revTPSS run on rock-salt BaS in Fm-3m finished: V/N = 33.0 Å³ per atom [experiment: volume 32.58 Å³/atom (diffraction)]
optB88-vdW run on orthorhombic α-copper(I) thiocyanate finished: unit-cell parameter a = 6.632 Å, lattice parameter b = 11.052 Å, c lattice constant = 7.179 Å [experiment: a = 6.662, b = 10.994, c = 7.224 Å (diffraction, on the paper's own axes)]
HSEsol run on Cs2CdGe3S8 in P212121 finished: ΔHf = -0.80 eV atom⁻¹
revPBE run on manganese germanium diarsenide in I-42d, no. 122 (remark: in its own antiferromagnetic order) finished: net spin moment = 0.00 μ_B/atom
HSE run on rock-salt CsF in Fm-3m finished: high-frequency relative permittivity = 2.18 [experiment: electronic permittivity 2.16 (293 K)]
HSE06+D3 run on antifluorite Li2Se in Fm-3m finished: unit-cell parameter a = 5.805 Å [experiment: a = 6.017 Å (295 K)]
rev-vdW-DF2 run on Bi2Fe4O9 in Pbam, no. 55 finished: ΔHf = -1.36 eV atom⁻¹
r²SCAN with independent particles and HSE06's gap, where absorption reaches 1 per μm run on Ag2MoI4O14 in C2/c, no. 15, on the r2SCAN structure (remark: by direct transitions alone, 0.16 eV above the indirect gap) finished: calculated optical bandgap (Eg^opt) = 3.36 eV
revTPSS run on claudetite (arsenic trioxide) in P21/c, no. 14 finished: ΔHf = -1.18 eV atom⁻¹ [experiment: formation enthalpy -655.88 kJ/mol (claudetite, 298 K)]
vdW-DF-cx run on L12 PdAu3 in Pm-3m, no. 221 finished: unit-cell parameter a = 4.038 Å
rVV10 run on hafnium tin carbide MAX phase finished: ΔHf = -0.67 eV atom⁻¹
B3LYP run on Ba3Gd2P4S16 in Pbcn finished: unit-cell parameter a = 19.810 Å, lattice parameter b = 10.587 Å, c lattice constant = 13.122 Å [experiment: a = 19.127, b = 10.28, c = 12.648 Å (293 K, diffraction, on the paper's own axes)]